Calculated properties

A nanosheet of MoO3 (biaxially strained in plane by -1.5%) was studied in PBE+SOC (remark: doubtful: the result may have an error that comes from the set-up or the analysis), where its electron band mass equals 0.45 mₑ. Li5Cl4Br (I4/mmm) (under an applied pressure of 16 GPa) was studied in r2SCAN+rVV10, where its electron band mass equals 0.40 mₑ. Within DFT (PBE), MgZn2In2O6 (R3m) (biaxially strained by +1.6% in the (0001) plane) is found to have an electron band mass of 0.17 mₑ. Within optB88-vdW, KH2N (I-4) (under an applied pressure of 2 GPa) (remark: doubtful: it relaxed to a cell whose proportions differ from the given one's by over 8%) is found to have an electron band mass of 0.51 mₑ. MgGeSSe (R3m) was studied in rSCAN (remark: doubtful), where its electron band mass equals 0.29 mₑ. Within DFT (PBE), α-quartz SiO2 (P3221) (+2.4% biaxial strain in the (0001) plane, other dimensions held) is found to have an electron band mass of 0.51 mₑ. Experimentally, SiO2 (amorphous) has an electron mass of 0.5 m_e (film, tunnelling effective mass, thermally grown thin oxide, Fowler-Nordheim tunnelling). Within DFT (PBEsol), PbZn4S5 (I-4m2) (on the lattice of CdZn4S5) is found to have an electron band mass of 0.81 mₑ. corundum-type Ga2O3 (uniaxial strain ∥ [0001]: +2%) was studied in DFT-LDA, where its electron band mass equals 0.22 mₑ. Experiment gives Ga2O3 (alpha (corundum, rhombohedral), R-3c) an electron mass of 0.316 m_e (film, along c, infrared ellipsometry). MgZn3O4 (Pmm2) (-0.8% uniaxial strain along [100]) was studied in DFT (PBEsol), where its electron band mass equals 0.21 mₑ. Within DFT (PBE), cubic perovskite CsSrF3 is found to have an electron band mass of 0.46 mₑ. SnSi4C5 (P3m1) was studied in DFT (PBEsol), where its electron band mass equals 0.33 mₑ. K2Li8TaNbO10 (P1) (+0.8% biaxial strain in the (010) plane) was studied in optB88-vdW (remark: doubtful), where its electron band mass equals 5.35 mₑ. high-temperature tetragonal NbPO5 (+2.25% shear, axes [001] and [100]) was studied in DFT (PBEsol), where its electron band mass equals 1.52 mₑ. InGa2AlO6 (Cm) (+3% uniaxial strain along [010], other dimensions held) was studied in DFT (PBEsol), where its electron band mass equals 0.24 mₑ. Within DFT (PBE), BiAlO3 (R3m) is found to have an electron band mass of 0.32 mₑ. Within LAK, In6AlP5As2 (R3m) (biaxially strained by +1.5% in the (0001) plane) is found to have an electron band mass of 0.11 mₑ. A nanosheet of TiSSe was studied in DFT (PBEsol), where its electron band mass equals 0.65 mₑ. Within DFT (PBE), GeSi4 (C2/m) (+1% uniaxial strain along [010]) is found to have an electron band mass of 0.28 mₑ. Li3PS4 (I-42m) was studied in DFT (PBE), where its electron band mass equals 1.15 mₑ. cubic BaTiO3 (Pm-3m) (-3.6% uniaxial strain along [110]) was studied in DFT-LDA, where its electron band mass equals 0.53 mₑ. In the lab, BaTiO3 (P4mm) shows an electron mass of 6.5 m_e (n-type). Within optB86b-vdW, RbOH (Cmcm) (+1.5% shear strain between [010] and [001]) is found to have an electron band mass of 0.44 mₑ. Within DFT-LDA, CdZnSn2O6 (R3) is found to have an electron band mass of 0.15 mₑ. Within DFT (PBE), Ga5AlN6 (P31m) (+2% uniaxial deformation along [11-20], cell otherwise fixed) is found to have an electron band mass of 0.18 mₑ. Within DFT (PBEsol), Sc2AlGaO6 (Cm) is found to have an electron band mass of 0.53 mₑ. Within DFT (PBEsol), Sr2GaNbN4 (P4mm) (remark: doubtful) is found to have an electron band mass of 0.32 mₑ. Within WC, Ga2InPAs2 (I-4m2) is found to have an electron band mass of 0.03 mₑ. Ba2TiPbO6 (Amm2) (uniaxial strain ∥ [100]: -1.5%) was studied in r2SCAN+rVV10, where its electron band mass equals 0.55 mₑ. Within PBE+D3(BJ), Sb4S3Se3 (Pm) (+2.4% biaxial strain in the (001) plane) is found to have an electron band mass of 0.32 mₑ. Within DFT (PBE), In2Ga3AlP6 (P3m1) is found to have an electron band mass of 0.10 mₑ. antifluorite Li2Te (Fm-3m) was studied in r2SCAN+D3(BJ), where its electron band mass equals 0.35 mₑ. Within DFT (PBEsol), ZnSn2PbO4 (I4mm) is found to have an electron band mass of 0.46 mₑ. In3ScAl2N6 (P31m) (-2.4% uniaxial strain along [11-20]) was studied in r2SCAN meta-GGA, where its electron band mass equals 0.22 mₑ.